DFT results

When YAs (Fm-3m) is measured, the density is 5.59 g/cm³ (298 K) and the cohesive energy is 1043 kJ/mol (heats of formation).
Q: What does r²SCAN give for rock-salt YAs?
A: The density is 5.51 g/cm³, the cohesive energy is 5.31 eV/atom and the states at Fermi level is 0.076 per eV per atom.

In the lab, Ba2BiInS5 (Cmc21) shows a band gap of 1.55 eV.
Q: What does HSE06 give for Ba2BiInS5 [#62]?
A: The computed band gap is 2.9 eV.

Task: estimate the r²SCAN result for Cu3Au-type Pt3Sn.
Answer: shear modulus 64 GPa and Young's modulus 176 GPa

Task: estimate the r²SCAN+rVV10 result for AgAlGe2S4 [#14].
Answer: volume 21 Å³ per atom

In the lab, SnS (Pnma) shows a smallest direct gap of 1.33 eV (orthorhombic layered, single crystal, 300 K, spectroscopic ellipsometry).
Q: What does r²SCAN give for alpha-SnS [Pnma]?
A: The computed least direct gap is 1.49 eV.

Q: What does r²SCAN give for a (001)-oriented PbIn16Se7S16 surface [#5] (remark: may be polar)?
A: The surface energy is 0.4 J/m².

Task: estimate the r²SCAN result for K5Pt2H2S4O12Cl4F [#8].
Answer: energy of formation -1.5 eV per atom

As measured, In2O3 (R-3c) has a formation enthalpy of -925.92 kJ/mol (α, 298 K).
Q: What does r²SCAN give for rh-In2O3?
A: The energy of formation is -1.8 eV per atom.